First-principles data

* cubic double perovskite Ba2ZnWO6: DFT (PBEsol) density 7.778 g/cm³, mean distance to the nearest neighbour 2.135 Å, lattice constant a 8.089 Å, mean distance from the Zn site to its 6 nearest neighbours 2.114 Å; vs observed: a = 8.116 Å
* CaMgCu2Al2 (space group P-3m1): r2SCAN meta-GGA density 3.620 g/cm³, mean distance to the nearest neighbour 2.671 Å, lattice constant a 4.304 Å, lattice constant c 7.016 Å, mean distance from the Cu site to its 3 nearest neighbours 2.487 Å
* RbZn2Cl5 (space group C2): HSE06 hybrid DFT density 2.687 g/cm³, mean distance to the nearest neighbour 2.395 Å, lattice constant a 11.39 Å, lattice constant b 5.531 Å, lattice constant c 7.770 Å, β of the conventional cell 96.54 °
* ScCuOTe (space group R-3m): r2SCAN meta-GGA density 6.153 g/cm³, mean distance to the nearest neighbour 2.310 Å, lattice constant a 3.852 Å, lattice constant c 31.76 Å, mean distance from the Te site to its 4 nearest neighbours 2.604 Å
* Au2Nb2SeS5 (space group Cm): r2SCAN meta-GGA density 7.161 g/cm³, mean distance to the nearest neighbour 2.473 Å, lattice constant a 14.33 Å, lattice constant b 3.423 Å, lattice constant c 7.743 Å, β of the conventional cell 90.37 °
* ZrS (space group P63/mmc): DFT (PBEsol) density 5.978 g/cm³, mean distance to the nearest neighbour 2.614 Å, lattice constant a 3.356 Å, lattice constant c 7.021 Å, shortest distance from Zr to another atom 2.614 Å
* Zr3NbGa2C2 (space group P-3m1), P-3m1 order with 0% unlike pairs: r2SCAN meta-GGA density 6.731 g/cm³, mean distance to the nearest neighbour 2.433 Å, lattice constant a 3.287 Å, lattice constant c 27.94 Å
* LiCuAg2Cl4 (space group Pmm2): DFT (PBEsol) density 4.018 g/cm³, mean distance to the nearest neighbour 2.370 Å
* Nb2Co2GeTi (space group Pmc21): r2SCAN meta-GGA density 8.109 g/cm³, mean distance to the nearest neighbour 2.454 Å, lattice constant a 3.744 Å, lattice constant b 7.250 Å, lattice constant c 6.399 Å, mean distance from the Ti site to its 9 nearest neighbours 2.577 Å
* Pb4GeSe3Te2 (space group R-3m): HSE06 hybrid DFT density 7.769 g/cm³, mean distance to the nearest neighbour 3.060 Å, lattice constant a 4.375 Å, lattice constant c 53.91 Å, mean distance from the Ge site to its 6 nearest neighbours 2.917 Å
* Li2Se2BiPS2 (space group Pm): DFT (PBEsol) density 4.579 g/cm³, mean distance to the nearest neighbour 2.438 Å, lattice constant a 3.986 Å, lattice constant b 3.812 Å, lattice constant c 34.11 Å, β of the conventional cell 92.69 °
* MoNb6Au (space group Amm2): r2SCAN meta-GGA density 10.05 g/cm³, mean distance to the nearest neighbour 2.797 Å, lattice constant a 3.359 Å, lattice constant b 9.200 Å, lattice constant c 9.091 Å, mean distance from the Mo site to its 14 nearest neighbours 3.010 Å
* LiCd2GaS4 (space group I-4): DFT (PBEsol) density 4.049 g/cm³, mean distance to the nearest neighbour 2.358 Å, lattice constant a 5.595 Å, lattice constant c 11.26 Å, mean distance from the S site to its 4 nearest neighbours 2.432 Å
* Na2CdSiSeS3 (space group Cmm2): HSE06 hybrid DFT density 3.432 g/cm³, mean distance to the nearest neighbour 2.421 Å, lattice constant a 10.23 Å, lattice constant b 10.49 Å, lattice constant c 6.525 Å
* Ta2Os (space group P-3m1): r2SCAN meta-GGA density 18.52 g/cm³, mean distance to the nearest neighbour 2.741 Å, lattice constant a 4.469 Å, lattice constant c 2.862 Å, mean distance from the Ta site to its 14 nearest neighbours 2.962 Å
* CoPt12Rh3 (space group P4/mmm): DFT (PBEsol) density 19.41 g/cm³, mean distance to the nearest neighbour 2.719 Å, lattice constant a 3.870 Å, lattice constant c 15.47 Å, mean distance from the Rh site to its 12 nearest neighbours 2.745 Å
* Ca3Sn2GeF18 (space group R32): r2SCAN meta-GGA density 3.650 g/cm³, mean distance to the nearest neighbour 1.961 Å, lattice constant a 8.977 Å, lattice constant c 15.10 Å, mean distance from the Ca site to its 6 nearest neighbours 2.272 Å
* LaNi2S4 (space group I41/a), alternating spin-up and spin-down (110) planes: DFT (PBEsol) density 5.099 g/cm³, mean distance to the nearest neighbour 2.280 Å
* MgMnPd2 (space group R-3m): DFT (PBEsol) density 8.162 g/cm³, mean distance to the nearest neighbour 2.680 Å, lattice constant a 4.377 Å, lattice constant c 10.74 Å, mean distance from the Pd site to its 8 nearest neighbours 2.682 Å
* LuCdSn2 (space group P4/nmm): r2SCAN meta-GGA density 9.097 g/cm³, mean distance to the nearest neighbour 3.065 Å, lattice constant a 4.342 Å, lattice constant c 10.16 Å, mean distance from the Cd site to its 12 nearest neighbours 3.184 Å
* HfZr3P4 (space group P-3m1), P-3m1 order with 5% unlike pairs: r2SCAN meta-GGA density 6.465 g/cm³, mean distance to the nearest neighbour 2.610 Å, lattice constant a 3.697 Å, lattice constant c 25.00 Å
* GeSSe (space group I212121): r2SCAN meta-GGA density 3.887 g/cm³, mean distance to the nearest neighbour 2.279 Å, lattice constant a 5.707 Å, lattice constant b 5.915 Å, lattice constant c 9.296 Å, mean distance from the Ge site to its 4 nearest neighbours 2.300 Å; vs observed: GeSSe (α): density = 4 g/cm³
* Ga2InPAs2 (space group Imm2): r2SCAN meta-GGA density 5.090 g/cm³, mean distance to the nearest neighbour 2.424 Å, lattice constant a 4.058 Å, lattice constant b 12.14 Å, lattice constant c 5.761 Å, mean distance from the In site to its 4 nearest neighbours 2.589 Å
* BaSrNiSbO6 (space group F-43m), -2% (001) biaxial strain: r2SCAN meta-GGA density 6.832 g/cm³, mean distance to the nearest neighbour 2.103 Å, shortest distance from Sr to its first shell of neighbours 2.748 Å, longest distance from Sr to its first shell of neighbours 2.801 Å, strain normal to the (001) plane 1.782 %